Within rev-vdW-DF2, Sn<sub>3</sub>GeO<sub>4</sub> in Cm, monoclinic is found to have a cell volume per atom of 17.2 Å³/atom.

A two-dimensional crystal of GeSe (-1.5% in-plane biaxial strain) was studied in PBE, where its E<sub>vac</sub> − E<sub>VBM</sub> equals 4.21 eV.

Within PBEsol, TiNbO<sub>4</sub> in Cmmm, orthorhombic (+3% [001]/[010] shear strain) is found to have a theoretical energy band gap of 0.00 eV.

Ga5AlN3Sb3 in Pm (-1% biaxial strain in the (010) plane) was studied in PBE, where its cell volume per atom equals 22.4 Å³/atom.

Cu2NiSe3 in P-6m2 (at 3 GPa) was studied in rVV10 (remark: doubtful), where its net spin moment equals 0.09 μ_B/atom.

Within PBE, AlGa<sub>2</sub>P<sub>2</sub>As in Imm2, orthorhombic is found to have a Hill-averaged shear modulus G<sub>H</sub> of 46.37 GPa and a Young's modulus E in the Hill approximation of 114.8 GPa.

Ta<sub>3</sub>Ti<sub>2</sub>V<sub>2</sub>C<sub>7</sub> in R-3m, rhombohedral was studied in PET-MAD-S 1.6 (machine-learned potential), where its lowest zone-centre optic mode frequency (negative when imaginary) equals 65.15 1/cm.

Within r²SCAN, NbSi<sub>3</sub>C<sub>2</sub>Ge<sub>2</sub> in P3m1, trigonal is found to have a cell volume per atom of 16.1 Å³/atom.

cubic SnTiO<sub>3</sub> was studied in PBE, where its cell volume per atom equals 12.3 Å³/atom.

Within SevenNet-0 (machine-learned potential), a two-dimensional crystal of InGaSSe (remark: without LO-TO splitting) is found to have a maximum zone-center phonon frequency (no LO-TO splitting) of 267 1/cm.

Within PBEsol, GeSi<sub>5</sub>N<sub>8</sub> in Pm, monoclinic ((001) in-plane biaxial strain of +1.5%) is found to have a cell volume per atom of 11.0 Å³/atom.

Within PET-MAD-S 1.6 (machine-learned potential), a two-dimensional crystal of PbSnO<sub>2</sub> (+2% in-plane biaxial strain) is found to have a lowest zone-centre optic mode frequency (negative when imaginary) of 93.58 1/cm.

In the lab, unstrained LiNbO3 (R-3c) shows a volume of 10.29 Å³/atom (diffraction). Within PBE, paraelectric LiNbO<sub>3</sub> ((0001) in-plane biaxial strain of -0.5%) is found to have a cell volume per atom of 10.8 Å³/atom.

Within PBEsol, TlCrTe2 in P4/mmm is found to have an electronic density of states near the Fermi level (within about 0.2 eV) of 0.467 states/eV per atom, an average v<sub>F</sub> of 6.509 10⁵ m/s, a near-E<sub>F</sub> spin polarization of 24.35 % and a maximum atom-resolved spin moment of 3.921 μ_B.

Within PBE, In<sub>5</sub>N<sub>2</sub>Sb<sub>3</sub> in I-4m2, tetragonal (under biaxial strain of +1.6% in the (001) plane, other dimensions fixed) is found to have a mean distance to the closest neighbouring atom of 2.534 Å, a minimum first-shell coordination distance d<sub>min</sub> of N of 2.336 Å and a distance from N to its farthest first-shell neighbor of 2.353 Å.

In<sub>3</sub>Au<sub>5</sub>O<sub>4</sub> in C2/m, monoclinic was studied in LDA, where its electronic density of states near the Fermi level (within about 0.4 eV) equals 0.179 states/eV per atom.

Within PBE, Bi<sub>2</sub>Te in P-3m1, trigonal ((0001) in-plane biaxial strain of -0.75%) is found to have a cell volume per atom of 35.3 Å³/atom.

PdFeZn<sub>2</sub> in P4/mmm, tetragonal was studied in rVV10, where its net spin moment equals 0.54 μ_B/atom.

W<sub>2</sub>Mo<sub>2</sub>S<sub>3</sub>Se<sub>5</sub> in P3m1, trigonal ((0001) in-plane biaxial strain of +0.8%) was studied in PBE+D3(BJ), where its ΔE vs. the undeformed cell equals 1.872 meV per atom and its ⟨σ<sub>∥</sub>⟩ (tension positive) equals 2.019 GPa.

LaRu<sub>2</sub>Cd<sub>2</sub>B in P4/mmm, tetragonal ((001) in-plane biaxial strain of +1.5%) was studied in optB88-vdW, where its cell volume per atom equals 19.2 Å³/atom.

Within PBE, Nb2S2SeTe in P3m1 (remark: doubtful: it includes the strain energy of another functional's geometry) is found to have an E<sub>f</sub> of -0.82 eV/atom.

Within MACE-MPA-0+D3(BJ) (machine-learned potential), cubic AlP is found to have a Hill-averaged shear modulus G<sub>H</sub> of 43.72 GPa, a Young's modulus E in the Hill approximation of 114.7 GPa, an elastic modulus C<sub>11</sub> of 135.4 GPa, an elastic modulus C<sub>12</sub> of 84.97 GPa, an elastic modulus C<sub>44</sub> of 63.23 GPa and a ν (Hill average) of 0.312.

Within SevenNet-0 (machine-learned potential), Cs2CuAsBr6 in Fm-3m is found to have a cell volume per atom of 32.1 Å³/atom.

beta-CoAl was studied in r²SCAN, where its electronic density of states near the Fermi level (within about 0.2 eV) equals 0.372 states/eV per atom and its average v<sub>F</sub> equals 3.383 10⁵ m/s.